First-principles data

[LDA+SOC] Pt3SSe5 (P3m1, trigonal), +3% biaxial strain in the (0001) plane, other dimensions held: density of states within about 0.2 eV of the Fermi level = 0.243 states/eV per atom
[SCAN] ordered Sn0.125Si0.875C (Pm, monoclinic), +1.5% biaxial strain in the (001) plane: hole mass (harmonic mean over directions) = 0.653 m_e
[DFT-PBEsol] W2GeSi3 (Cmmm), at 2.5 GPa: volume = 13.6 Å³/atom
[DFT-PBE] ordered Sn0.5Si0.5C (P-4m2, tetragonal): density = 5.380 g/cm³, mean distance to the nearest neighbour = 1.997 Å, lattice constant a = 3.328 Å, lattice constant c = 4.760 Å, mean distance from the Sn site to its 4 nearest neighbours = 2.160 Å
[PBE+U] GdFe2SiC (Cmcm, orthorhombic): volume = 13.4 Å³/atom
[DFT-r2SCAN] InGaS3 (R3c, rhombohedral), +3% biaxial strain in the (0001) plane: theoretical smallest direct gap = 0.724 eV; vs measured: unstrained InGaS3 (P61): band gap 2.73 eV (imaging spectroscopic ellipsometry)
[DFT-r2SCAN] LaSc2AlN4 (I-4m2, tetragonal), on the lattice of InSc2AlN4: mean distance to the nearest neighbour = 2.057 Å, mean distance from the La site to its 6 nearest neighbours = 2.291 Å
[PW91] rhombohedral KNbO3 (R3m), at 2 GPa (remark: without LO-TO splitting): top optical phonon = 573 cm-1; vs measured: KNbO3 (R3m) at ambient pressure: highest zone-centre phonon 600 cm⁻¹ (A1(TO) frequency)
[PW91] YGaAlN3 (Cc, monoclinic): theoretical band gap = 2.44 eV
[TPSS] ordered Sc0.5Al0.5YN2 (P4mm, tetragonal) (remark: doubtful: the gap is so narrow that the bands may be inverted): mean electron mass = 0.20 m_e
[PBE+D3(BJ)] TiMoS4 (P-6m2, hexagonal), on the lattice of WMoS4: elastic constant C44 = 8.79 GPa
[DFT-PBEsol] MgSnN2 (P3m1), at 8 GPa: volume = 13.3 Å³/atom
[rev-vdW-DF2] ZnGeS3 (R3m): energy of formation = -0.41 eV/atom
[DFT-PBEsol] CrNiBr6, sheet: net moment = 0.25 μB/atom
[DFT (LDA)] MnFe2Al (I4/mmm, tetragonal) (remark: doubtful: it includes the strain energy of another functional's geometry): energy of formation = -0.23 eV/atom
[DFT-PBEsol] NiPd (P-6m2, hexagonal): density = 10.75 g/cm³, mean distance to the nearest neighbour = 2.590 Å, lattice constant a = 2.657 Å, lattice constant c = 4.174 Å, mean distance from the Ni site to its 12 nearest neighbours = 2.623 Å
[DFT-PBE] BiTaSe4, sheet, -0.5% uniaxial strain in its plane, at right angles to a shortest lattice vector: work function = 5.51 eV
[RPBE] ordered In1.5Al0.5O3 (R-3, rhombohedral), R3 order with 12% unlike pairs (remark: doubtful: it includes the strain energy of another functional's geometry): energy of formation = -1.66 eV/atom
[DFT-r2SCAN] TaVO5 (Cmcm), at 2 GPa: longest distance from O to its first shell of neighbours = 1.955 Å, change in volume = -2.821 %
[DFT-PBE] WMoN2 (P-3m1): lowest optical phonon at the zone centre (negative if imaginary) = 132.5 cm⁻¹
[DFT-PBE] ordered Na0.5Li0.5S (P63/mmc, hexagonal), -1.6% uniaxial strain along [1-100]: theoretical smallest direct gap = 0.799 eV
[PBE+D3] LiAgClBr (P4/mmm, tetragonal), -2.4% biaxial strain in the (100) plane: volume = 20.8 Å³/atom
[DFT-PBEsol] rutile tin(IV) oxide: hole mass (harmonic mean over directions) = 1.368 m_e
[GFN1-xTB (tight binding)] SnGe3 (P3m1), +1.5% shear strain between [1-100] and [11-20]: energy relative to the unstrained cell = 0.402 meV/atom, shear stress = 0.321 GPa
[HSE06@PBE] MgIn2GeO6 (R3, rhombohedral): theoretical band gap = 3.66 eV
[DFT-r2SCAN] NiZnInAs (P3m1, trigonal): density of states within about 0.2 eV of the Fermi level = 0.416 states/eV per atom, mean Fermi velocity = 6.697 10⁵ m/s
[PET-OMat-S (machine-learned potential)] HfWN2 (P-6m2) (remark: without LO-TO splitting): top optical phonon = 546 cm-1
[DFT-PBEsol] Zr2CuSe4 (Fd-3m, cubic): density of states within about 0.4 eV of the Fermi level = 0.377 states/eV per atom
[DFT-PBEsol] HfTiSn2O8 (P3m1), +1.5% uniaxial strain along [0001], other dimensions held (remark: doubtful): mean electron mass = 5.60 m_e
[PET-MAD-S 1.6 (machine-learned potential)] Ta2CSi (R-3m): bulk modulus = 207 GPa
[PBE0@PBE] β-trigermanium tetranitride, +2% biaxial strain in the (0001) plane: theoretical smallest direct gap = 3.357 eV
[DFT-PBEsol] Mg3PdNi8 (P-4m2, tetragonal): energy of formation = -0.18 eV/atom